the RPA on the bulk modulus (on r2SCAN's orbitals) run on WPt3 in I4/mmm finished: bulk modulus by the RPA = 307 GPa
the RPA on the bulk modulus (on r2SCAN's orbitals) run on WC-type WN finished: bulk modulus by the RPA = 396 GPa [lab value: bulk modulus 383 GPa]